Compound  Symmetry  System  Method  Remark  Result  experiment
WMoS4  -  freestanding sheet  PBEsol  -  electron affinity 5.6 eV  -
delafossite PdCoO2(11-20) surface  -  5.7 Å film  PBE  -  work function 4.8 eV  PdCoO2 (R-3m): work function = 7.8 eV (single crystal, (0001) face, scanning tunnelling microscopy)
Fe3CoPdNi  #38  -  LDA  -  density of states within about 0.2 eV of the Fermi level 0.903 states/eV per atom; spin polarisation near the Fermi level -46.12 %; largest spin moment on one atom 2.698 μB  -
BST50  #99  Fe on the Ti site (Fe_Ti) (6-fold site), 1 in 6  r²SCAN+rVV10  doubtful: it includes the strain energy of another functional's geometry  substitution energy 6.4 eV  -
NaTiAsCl  R3m  (11-20) surface, 3.5 Å film  LDA  -  density of states within about 0.2 eV of the Fermi level 0.985 states/eV per atom  -
TiNbSi4(110) surface  #22  6.3 Å film  rev-vdW-DF2  -  density of states within about 0.2 eV of the Fermi level 0.607 states/eV per atom  -
TiNiSi2(100) surface  #31  7.6 Å film  PBEsol  -  mean distance to the nearest neighbour 2.382 Å; distance between the film's outermost nuclei 5.954 Å; shortest distance between two atoms 2.295 Å  -
RuMo(11-20) surface  #166  6.9 Å film  PBEsol  -  work function 4.0 eV  -
In2Ga2AlP5  Cm  neutral Ga-on-P antisite (next to 2 Al, 1 Ga and 1 In), 30-atom cell  PBEsol  doubtful  net spin moment of the cell 0.303 μB; largest spin moment on one atom 0.048 μB  -
SrSnP  #129  -  PBEsol  -  density of states within about 0.2 eV of the Fermi level 0.268 states/eV per atom  -
CsHgBr3  #194  -  PET-MAD-S 1.6 (machine-learned potential)  -  volume 36 Å³/atom  CsHgBr3 (P32): volume = 37.04 Å³/atom (296 K, diffraction)
BiSbSTe2  R3m  -  LDA  -  mean electron effective mass 0.26 m_e  -